Calculated properties

Q: What does PBEsol give for Al1 B2 N2 P1 (space group I-4m2, #119)?
A: The lattice parameter along the a axis is 2.969 angstrom, the c is 12.66 angstrom, the density is 3.200 g/cm³, the nearest-neighbor distance averaged over all atoms is 1.766 angstrom, the d_min(Al–first shell) is 1.866 angstrom and the largest Al–ligand distance in the first coordination shell is 1.866 angstrom.

Task: estimate the PBEsol result for rutile SnO2 (at 1.5 gigapascals).
Answer: lattice parameter along the a axis 4.758 angstrom, c 3.212 angstrom, density 6.883 g/cm³, nearest-neighbor distance averaged over all atoms 2.060 angstrom, d_min(O–first shell) 2.060 angstrom and largest O–ligand distance in the first coordination shell 2.069 angstrom
In experiments on SnO2 (cassiterite, P42/mnm) at ambient pressure, the density is 6.99 g/cm³ (gem-quality mineral). In experiments on SnO2 (rutile, P42/mnm) at ambient pressure, a = 4.74, c = 3.19 Å.

Q: What does PBEsol give for rock-salt CaO?
A: The lattice parameter along the a axis is 4.776 angstrom, the density is 3.419 g/cm³, the nearest-neighbor distance averaged over all atoms is 2.388 angstrom and the average nearest-neighbor distance around Ca (CN = 6) is 2.388 angstrom.
In the lab, it shows a = 4.81 Å (powder, X-ray diffraction) and a density of 3.4 g/cm³ (298 K).

Task: estimate the PBEsol result for antifluorite Li2S (space group Fm-3m, #225).
Answer: lattice parameter along the a axis 5.654 angstrom, density 1.688 g/cm³, nearest-neighbor distance averaged over all atoms 2.448 angstrom and average nearest-neighbor distance around Li (CN = 4) 2.448 angstrom
Measurements on it find a = 5.7 Å (fluorite) and a density of 1.66 g/cm³.